DFT results

Measurements on CdVO3 (Pnma) find a volume of 13.39 Å³/atom (diffraction). At the MACE-MPA-0 (machine-learned potential) level, CdVO₃ (P4mm) shows an atomic volume of 13.2 Å3/atom.

At the GGA-PBE level, Sr₂CaTi₂O₇ (I4mm) shows a hole effective mass (harmonic mean over directions) of 1.361 m_e.

At the GGA-PBE level, vacancy-ordered double perovskite Rb2SnBr6 (Fm-3m) (+1% biaxial strain in the (110) plane) (remark: without LO-TO splitting) shows a maximum zone-center phonon frequency (no LO-TO splitting) of 200 cm-1.

According to BLYP, Ru₂Cl₃Br₃ (Amm2) has a density of states N(E) averaged over approximately EF ± 0.2 eV of 0.750 states/eV per atom.

At the GGA-PBE level, BaPbHf₂O₆ (Pmm2) (remark: doubtful) shows a hole effective mass (harmonic mean over directions) of 1.593 m_e.

According to SevenNet-l3i5 (machine-learned potential), AuGaO₃ (C2/c) (remark: without LO-TO splitting) has a maximum zone-center phonon frequency (no LO-TO splitting) of 600 cm-1.

At the GGA-PBEsol level, Al₂NP (P3m1) shows a formation energy of -0.69 eV per atom.

Measurements on Ba0.5Sr0.5TiO3 (alloy, Pm-3m) find an optical gap of 3.05 eV (film, spin-coated at 5500 rpm on Si, annealed at 850 C, Tauc plot from reflectance). According to HSE03, BaSrTi₂O₆ (P4/mmm) (ordered P4/mmm structure with 33% unlike-atom pairs) (remark: doubtful: the cells may differ in a second way, such as a distortion that only some of them made, so their differences needn't come from the stated change) has a theoretical energy band gap of 2.92 eV.

According to GGA-PBEsol, WMoO₆ (Amm2) has an atomic volume of 14.0 Å3/atom.

According to HSE, Mo₄SSeTe₆ (P3m1) ((0001) biaxial strain, ε = -1.6%) has a theoretical energy band gap of 0.66 eV.

According to r²SCAN, Ge₃N₂ (R3m) has a theoretical energy band gap of 0.00 eV.

According to WC, ErSb (Fm-3m) (on the lattice of ErAs) has a net magnetic moment μ of 1.32 μ_B/atom.

At the r²SCAN level, Sc₂Ti₂O₇ (C2/m) ((010) biaxial strain, ε = +0.75%) shows a distance from scandium to the furthest atom in its first coordination sphere of 2.185 angstrom and a strain perpendicular to the (010) plane of -0.913 %.

At the r²SCAN+rVV10 level, Sr₂ZrTiO₆ (Fm3̄m) (remark: without LO-TO splitting) shows a maximum zone-center phonon frequency (no LO-TO splitting) of 863 cm-1.

In experiments on unstrained C (graphite, P63/mmc), the highest zone-centre phonon is 1587 cm⁻¹ (single crystal, E1u mode, infrared-active). At the DFT-LDA level, 2H graphite (C) ((0001) biaxial strain, ε = +3%) (remark: without LO-TO splitting) shows a maximum zone-center phonon frequency (no LO-TO splitting) of 1390 cm-1.

According to rVV10, GaB₃N₂As₂ (Pmm2) (pressure: 4 GPa) has an a of 3.171 angstrom, a cell length b of 6.152 angstrom, a lattice constant c of 5.502 angstrom, a calculated density of 4.332 g/cm^3, a mean nearest-neighbor separation of 1.634 angstrom and a smallest first-neighbour distance of arsenic of 1.888 angstrom.